Calculated properties

Formula  Symmetry  Functional  Average volume per atom [Å^3/atom]  measured
BeHg3S4  Amm2  DFT-LDA  21.5  -
KLaYMnO5  Imm2  GGA-PBEsol  14.1  -
Sc4Cu3AuGa4  Pm  r2SCAN meta-GGA  16.9  -
AlN  Fm-3m  vdW-DF3-opt2  8.4  AlN (P63mc): volume 10.43 Å³/atom (diffraction)
Cs2UI6  P-3m1  PET-OMat-S (machine-learned potential)  51.3  -
Mg8Ta3NbO18  P3  GGA-PBEsol  10.8  -
Nb4CoIr3Pb4  P-43m  HSE06 hybrid DFT  19.8  -
Pt2SSe3  Pm  r²SCAN+rVV10  20.7  -
TaNb3As2P2  Cm  PET-MAD-S 1.6 (machine-learned potential)  16.7  -
Sc2Pt2Ga3Al  Cm  r2SCAN meta-GGA  16.9  -
Ag9Cu  Pmmm  PET-OMat-S (machine-learned potential)  17.3  -
Mo2S3Te  C2/m  rVV10  20.7  -